* fluorite-type NiSi₂, biaxial ε∥ = -2%, (111) plane: SevenNet-l3i5 (machine-learned potential) cell volume per atom 13.3 Å³ per atom [measured: unstrained NiSi2 (Fm-3m): volume = 13.17 Å³/atom (diffraction)]
* CoAuAs₄ in C2/m: rev-vdW-DF2 volumetric mass density 8.436 g/cm³, average nearest-neighbor distance 2.547 Å, lattice parameter a 11.61 Å, length of lattice vector b 2.790 Å, cell length c 7.110 Å, angle between the a and c axes of the conventional cell 108.2 degrees
* BaSrHfZrO₆ in Pmmm: HSE06@PBE computed minimum direct band gap 5.329 eV
* PbSi₃C₂Ge₂ in Pm, -1% strain applied along the [001] axis: PBE longest Si–neighbour distance in the first coordination sphere 3.215 Å
* SnGeS4, sheet: PBE ΔHf -0.29 eV per atom
* ZrS in P6₃/mmc, in the unit cell of TiS: PBEsol average nearest-neighbor distance 2.448 Å, ⟨dNN⟩ (Zr site, 6-fold coordination) 2.448 Å
* Mn₂SeTe in C222: HSEsol computed band gap 2.27 eV [measured: Mn2SeTe (alloy, P63mc): band gap = 2.7 eV (film, UV-visible optical transmission)]
* TiSnSe₄ in P2/m: LDA N(E) within ~0.2 eV of EF 0.328 states/eV per atom
* FeCl₂ in C2/m, in the unit cell of MnCl₂: optB86b-vdW highest spin moment of any atom 3.499 Bohr magnetons [measured: unstrained FeCl2 (R-3m): ordered moment = 4.5 μB (for Fe, neutron diffraction)]
* Cd₂ZnI₆ in P3̄m1: LDA (remark: doubtful) hole conductivity effective mass (directional harmonic mean) 0.840 m₀
* ScInMg₂Al₂O₈ in Pm, under an applied pressure of 3 GPa: PBE electron band mass 0.37 m₀
* Na₂TaNbAs₄ in C2/m: PBE N(E) within ~0.2 eV of EF 0.354 states/eV per atom
* WS₂, two-dimensional structure: r²SCAN+rVV10 mean 2D Young's modulus 151.6 N/m
* CaGeSi in R3m: PBE+D3 cell volume per atom 22.9 Å³ per atom
* Ga₄SbAs₃ in P4̄3m: GFN1-xTB (tight binding) cell volume per atom 25.3 Å³ per atom
* TiTaVSi₆ in P2, +3% strain applied along the [010] axis: r2SCAN longest Ta–neighbour distance in the first coordination sphere 2.714 Å, avg. transverse strain εT -0.397 %